DFT results

TiNb3Cu6Al2 (space group P-3m1), on the lattice of TiNb3Ru6Al2; PBE; computed energy gap 0.00 eV
TaTe2, isolated sheet, ε_biax = +4.5% in plane; PBE; computed energy gap 0.00 eV
ordered InP0.375As0.25Sb0.375 (space group Pm, no. 6), (100) in-plane biaxial strain of +1.5%; PBEsol; computed energy gap 0.00 eV
Ga2InN3 (space group R3), -0.8% uniaxial strain along [0001]; HSE06@PBE; computed energy gap 1.98 eV
ordered Ge0.9375Si0.0625 (space group P3m1, no. 156), (0001) in-plane biaxial strain of -2.4%; PBE; computed energy gap 0.00 eV
PtK2C2 (space group P-3m1, no. 164); GW (G0W0 from LDA); computed energy gap 1.71 eV
KLaSn2O6 (space group Fm-3m); HSE06@PBE; computed energy gap 2.81 eV
Ga2InYO6 (space group P-3m1, no. 164); HSE06; computed energy gap 3.57 eV
ordered Sn0.5Si0.5O2 (space group I-4, no. 82); HSEsol; computed energy gap 4.87 eV
orthorhombic ZnSiN2 (space group Pna2_1, no. 33), uniaxial [100] strain of +1.5%, laterally clamped; PBE; computed energy gap 3.43 eV
Si3NbSe8 (space group Pm-3m, no. 221), P = 4.5 GPa; PBEsol; computed energy gap 0.00 eV
TaSi2 (space group Cmcm, no. 63); r2SCAN+rVV10; computed energy gap 0.00 eV [measured: TaSi2 (P6422): band gap = 0 eV (a metal, no gap)]